Calculated properties

crystal, space group, system, theory, result, measured
mercury cadmium phosphide Hg5Cd11P32, P1, -, r2SCAN+rVV10, theoretical density 4.87 g/cm^3; energy relative to the most stable decomposition products 17 meV atom⁻¹; cohesive energy per atom 2.87 eV per atom, -
chalcopyrite copper gallium disulfide, -, -, r2SCAN, magnetic moment per atom 0.00 μB/atom, -
Sc15Ru8Pt8Be intermetallic, F-43m, -, "a learned potential, on a structure that the potential relaxed and DFT didn't", "equilibrium volume V0 from ML force field relaxation only (no DFT relaxation) 16.22 Å^3/atom; E_f (MLIP energy and geometry, not DFT-relaxed) -0.941 eV per atom; MLP-predicted formation energy with respect to competing phases for a structure relaxed by the MLP only, without DFT 36 meV atom⁻¹", -
copper zirconium oxide Cu2ZrO4, I41/a, -, r2SCAN+U, shear modulus G 84 GPa; elastic modulus 223 GPa, -
cesium tantalum oxide CsTa2O2, I4/mmm, -, r2SCAN, theoretical density 9.37 g/cm^3; energy relative to the most stable decomposition products 946 meV atom⁻¹; cohesive energy per atom 5.44 eV per atom; electronic DOS g(EF) 0.17 per eV per atom, -
Mg2IrCu3, R-3m, (10-11) surface, r2SCAN, adsorption energy of intact CH4 (r²SCAN) -0.12 eV, -
Na4CuSc2In3ZrS12, C2/m, -, r2SCAN+rVV10, E_f -1.42 eV per atom, -
NaBa2Sr2SiS4, P-4, -, HSE06, calculated energy gap 1.47 eV, -
Na3SbO, P1, -, HSE06, calculated energy gap 1.73 eV, -
Sn3VMo3SbO16, Pm, -, r2SCAN, volume per atom 17.2 Å^3/atom, -
SrCo2Al9 intermetallic, P6/mmm, "(20-21) slab, spin polarization neglected", r2SCAN, specific surface energy 1.41 J m⁻², -
W2NiOsB2, Pmn21, -, r2SCAN, E_f -0.21 eV per atom, -
tellurium dioxide, I41/a, -, PBEsol, volume per atom 14.9 Å^3/atom, TeO2 (P41212): volume = 14.66 Å³/atom (diffraction)
hafnium zirconium chloride HfZr2Cl6, Cm, (13-2) slab, r2SCAN+rVV10, specific surface energy 0.70 J m⁻², -
actinium niobium oxide AcNbO4, I41/a, -, r2SCAN, electronic contribution to the dielectric constant 4.02; min ω_opt(Γ) 80 cm⁻¹; top of the phonon spectrum at Γ with the LO–TO correction applied 821 cm⁻¹, -
iron vanadium nitride FeV3N4, Cm, -, r2SCAN, magnetic moment per atom 0.00 μB/atom, -